formula; space group; system; experiment; method; average volume per atom [Å³/atom]
ordered In0.25Ga0.5Al0.25P; Cm, #8; -; -; r2SCAN; 21.6
Cd3Pb; R-3m, #166; -; -; PBEsol; 23.9
Ta4VN5; P-6m2, #187; -; -; r2SCAN; 10.4
6H-SiC; P63mc; started as P63mc; volume 10.36 Å³/atom (6-layer polytype, diffraction); GFN1-xTB (tight binding); 11.3